Computed values

PBEsol+SOC predicts that InAl5P2As4 (P3m1) (-1.5% (0001) biaxial strain, out-of-plane dimension fixed) has an effective mass of electrons of 0.33 m0.
PET-OMat-S (machine-learned potential) gives W2Mo3Ni (Pmmm) a volume of 15.4 Å³ per atom.
PBEsol predicts that Ti2NbGe2 (P4/mbm) has a lowest ω_opt(Γ) (< 0 if imaginary) of 117.3 cm^-1.
N12 gives Ba2MnZn2As2O2 (I4/mmm) (ferromagnetic (001) sheets with alternating magnetization) a net magnetic moment μ of 0.00 μ_B/atom.
optPBE-vdW gives L12 Ag3In an average DOS within approximately ±0.2 eV of the Fermi level of 0.320 states/eV per atom, a mean carrier speed at the Fermi energy of 11.78 10⁵ m/s, a Hill-averaged shear modulus GH of 18.64 GPa, a modulus of elasticity (Hill average) of 51.60 GPa, a C11 of 85.50 GPa and a C12 of 68.31 GPa. As measured, Ag3In (alloy, P63/mmc) has a Young's modulus of 82.3 GPa (303 K, nanoindentation).
r²SCAN-L predicts that CaPd3Ge (Imma) (keeping the BaPd3Ge lattice) has an average DOS within approximately ±0.2 eV of the Fermi level of 0.425 states/eV per atom.
PET-OMat-S (machine-learned potential) gives Co3Al2Si (P-3m1) (remark: without LO-TO splitting) a top zone-centre optical mode of 369 cm^-1.
PET-OMAD-S (machine-learned potential) predicts that B3AlSb4 (Amm2) has a volume of 20.5 Å³ per atom.
rev-vdW-DF2 gives TiZr2S5Se (Cm) a volume of 21.7 Å³ per atom.
HSE06 gives L12 Ni3Sn (Pm-3m) ((001)-plane biaxial strain: +0.5%) a computed energy band gap of 0.00 eV. As measured, unstrained Ni3Sn (P63/mmc) has a band gap of 0 eV (a metal, no gap).
r2SCAN predicts that CsCaSbCl6 (P312) (+0.5% biaxial strain in the (0001) plane) has an onset of the high-absorption region (α ≥ 10/μm) of 3.918 eV, a reflectance at 589 nm of 9.159 %, a n at 589 nm of 1.868, an extinction coefficient at 589 nm of 0.000, a n at 193 nm of 1.734 and an extinction coefficient at 193 nm of 1.994.
PBEsol predicts that Ta5Hf4Ni (P4/mmm) has a volume of 18.4 Å³ per atom.
GFN1-xTB (tight binding) predicts that Ge2Si11C (Imm2) has a computed lowest direct band-gap energy E_dir of 0.262 eV.
PBEsol gives Hg3Be5S7Se (P3m1) a volume of 18.2 Å³ per atom.
LDA gives InGaAs2 (P3m1) (remark: doubtful: it includes the strain energy of another functional's geometry) an enthalpy of formation of -0.23 eV per atom.
LDA predicts that Ga2S3 (Cm) (+1.6% uniaxial strain along [001]) has a computed lowest direct band-gap energy E_dir of 1.157 eV. In the lab, unstrained Ga2S3 (Cc) shows a band gap of 3.2 eV.
PET-OMAD-S (machine-learned potential) predicts that V3CAs (Cmcm) has a bulk modulus of 192 GPa.
WC gives WAl2 (P6_422) an average DOS within approximately ±0.2 eV of the Fermi level of 0.745 states/eV per atom.
SevenNet-0 (machine-learned potential) gives Ti3NiS6 (R-3) a volume of 16.9 Å³ per atom. Experimentally, it has a volume of 16.95 Å³/atom (diffraction).
PBEsol gives Ba2Zn7Cd (P-4m2) (+1% uniaxial strain along [110]) an average DOS within approximately ±0.2 eV of the Fermi level of 0.720 states/eV per atom, a strain energy per atom of 0.146 meV/atom and a stress along the uniaxial loading direction (positive for tension) of 0.146 GPa.
LDA gives K4NaLiB2P4 (Cm) (at p = 3 GPa) an effective mass of electrons of 0.85 m0.
LDA gives ordered Al0.5Ga1.5O3 (R3) ((0001)-plane biaxial strain: +2%) an effective mass of electrons of 0.26 m0.
HSE06 predicts that HfCr4Al3 (P4/mmm) (remark: doubtful: it relaxed to a cell whose proportions differ from the given one's by over 8%) has a computed energy band gap of 0.00 eV.
r2SCAN predicts that famatinite-type In0.75Ga0.25As (I-42m) (uniaxial [001] strain of -1.5%) has a lattice parameter a of 6.031 angstrom, a c-axis length of 11.80 angstrom, a mass density of 5.523 g/cc, an average nearest-neighbor distance of 2.531 angstrom, a minimum first-shell distance around Ga of 2.468 angstrom and a distance from gallium to the furthest atom in its first coordination sphere of 2.468 angstrom.